Calculated properties

| Formula | Symmetry | Case | experimental value | Functional | Remark | Computed largest spacing between adjacent energy levels near the Fermi level [eV] | Computed electronic gap between occupied and empty levels [eV] |
|---|---|---|---|---|---|---|---|
| Sb<sub>2</sub>Se<sub>2</sub>Te | - | Te<sub>Sb</sub><sup>0</sup> defect (next to 3 Se and 3 Te) in a sheet, cell size N<sub>atoms</sub> = 35 | - | DFT (LDA) | - | 0.553 | 0.000 |
| BeCd<sub>2</sub>Mg<sub>2</sub>Te<sub>5</sub> | Cm, no. 8 | - | - | LAK | - | 2.091 | 2.091 |
| ordered MoS<sub>1.5</sub>Se<sub>0.5</sub> | P-3m1, no. 164 | - | MoS1.5Se0.5 (alloy, P63/mmc): optical gap 1.79 eV (1 layer, photoluminescence) | DFT (LDA) | - | 0.521 | 0.521 |
| ordered Na<sub>0.5</sub>Li<sub>0.5</sub>NbO<sub>3</sub> | R3, no. 146 | Hg<sub>Li</sub> defect, on 1 of 4 sublattice sites | - | DFT (PBE) | - | 2.412 | 0.000 |
| CdZnSeTe | R3m | neutral Te vacancy, 28-atom cell | - | DFT (LDA) | - | 1.008 | 1.008 |
| ordered Hf<sub>0.25</sub>Zr<sub>0.75</sub>O<sub>2</sub> | P-42m, no. 111 | - | - | HSE06@PBE | - | 6.186 | 6.186 |
| Al<sub>5</sub>N<sub>6</sub>Sc | R3, no. 146 | Vac<sub>N</sub><sup>0</sup> defect (site 1 of 4), cell size N<sub>atoms</sub> = 24 | - | rev-vdW-DF2 | doubtful: the moment doesn't fit the electron count, so bands are partly filled on this k-mesh | 2.559 | 0.000 |
| ordered Ga<sub>0.2</sub>Al<sub>0.8</sub>Sb | Imm2, no. 44 | - | Ga0.2Al0.8Sb (alloy, F-43m): band gap 1.49 eV (300 K, cast ingot, p-type 8.6e17 to 2.8e18 cm-3, optical) | LAK | - | 1.435 | 1.435 |